Computed values

We ran r2SCAN+D3(BJ) on orthorhombic BiAuCs2 [Cmcm] and found that its volume is 42.9 Å³ per atom.
When tetragonal SnZnTi2 [I4/mmm] is calculated with MACE-MPA-0 (machine-learned potential), the volume is 17.2 Å³ per atom.
We ran r2SCAN+D3(BJ)-ATM on orthorhombic Zn2BeSe3 [Imm2] and found that its volume is 20.5 Å³ per atom.
We ran PET-MAD-S 1.6+D3(BJ) (machine-learned potential) on Sr2Ag2PAs [P-6m2] (at 3 GPa) and found that its volume is 22.4 Å³ per atom.
We ran DFT-r2SCAN on monoclinic gadolinium pyrosilicate [C2/m] (-0.75% isotropic strain within the (100) plane) and found that its volume is 13.3 Å³ per atom. As measured, unstrained Gd2Si2O7 (P-1) has a volume of 12.29 Å³/atom (diffraction).
When LiCaBi [P63mc] is calculated with DFT-r2SCAN, the volume is 32.4 Å³ per atom.
When SnZnSeTe [Pm] is calculated with rVV10, the volume is 30.8 Å³ per atom.
When tetragonal AlNi2Zr2Sb [I-42d] is calculated with GAM, the volume is 18.4 Å³ per atom.
We ran DFT-HSE06 on beta-tungsten trioxide [Pbcn] and found that its volume is 13.8 Å³ per atom. As measured, WO3 (P21/c) has a volume of 13.24 Å³/atom (diffraction).
We ran PET-OMat-S (machine-learned potential) on NbCoSi2 [P4/nmm] and found that its volume is 13.9 Å³ per atom.
We ran DFT-r2SCAN on PdAu [P-3m1] and found that its volume is 16.3 Å³ per atom.
When cubic Tl3OI [Pm-3m] is calculated with DFT-PBEsol, the volume is 28.4 Å³ per atom.
We ran DFT-r2SCAN on monoclinic Sn2Si3C3 [Pm] (-0.5% isotropic strain within the (100) plane) and found that its volume is 15.0 Å³ per atom.
We ran SevenNet-0 (machine-learned potential) on MgGa2Te4 [I-4] and found that its volume is 33.2 Å³ per atom.
When monoclinic Ge3SiC4 [Pm] is calculated with GFN1-xTB (tight binding) (remark: doubtful: it relaxed to a cell whose proportions differ from the given one's by over 8%), the volume is 12.7 Å³ per atom.
When rhombohedral K5H4F [R-3m] is calculated with SevenNet-l3i5 (machine-learned potential), the volume is 22.4 Å³ per atom.
When triclinic AlInZnSeTe3 [P1] is calculated with DFT-PBEsol, the volume is 29.7 Å³ per atom.
When trigonal Ca2SrF6 [P-31m] (-0.8% isotropic strain within the (0001) plane) is calculated with PET-OMat-S (machine-learned potential), the volume is 17.4 Å³ per atom.
We ran DFT-PBEsol on monoclinic In3ZnY2 [Cm] and found that its volume is 23.1 Å³ per atom.
We ran BEEF-vdW on trigonal Pt3NbS8 [P-3m1] (remark: doubtful: it relaxed to a cell whose proportions differ from the given one's by over 8%) and found that its volume is 21.9 Å³ per atom.
When monoclinic ScLuRb2S4 [P2/m] is calculated with mBEEF, the volume is 25.7 Å³ per atom.
We ran AM05 on monoclinic InAlSSe2 [Cc] and found that its volume is 26.6 Å³ per atom.
When monoclinic In4La4SeS [C2/m] is calculated with DFT-PBEsol, the volume is 27.4 Å³ per atom.
We ran WC on trigonal Mg2CaPAs [P3m1] and found that its volume is 22.1 Å³ per atom.
When orthorhombic Zn2Zr2CdMg [Imma] is calculated with HSEsol, the volume is 19.0 Å³ per atom.
When tetragonal ZnCu2CdO4 [P-42m] is calculated with DFT-r2SCAN, the volume is 11.5 Å³ per atom.
We ran SevenNet-0 (machine-learned potential) on SrMgAu2Sn2 [P-3m1] and found that its volume is 24.8 Å³ per atom.
When Ca4Nb2O9 [P63/m] is calculated with DFT-r2SCAN, the volume is 13.9 Å³ per atom.
We ran r2SCAN+D3(BJ)-ATM on orthorhombic In5PAs3Sb [Imm2] and found that its volume is 28.8 Å³ per atom.
We ran DFT-PBEsol on orthorhombic VNbSe5 [Pnma] and found that its volume is 31.6 Å³ per atom.
We ran PET-MAD-S 1.6 (machine-learned potential) on monoclinic Sn5GeSi4C2 [Cm] and found that its volume is 21.8 Å³ per atom.
When trigonal VSrAsO6 [P312] is calculated with PET-OMat-S (machine-learned potential), the volume is 13.2 Å³ per atom.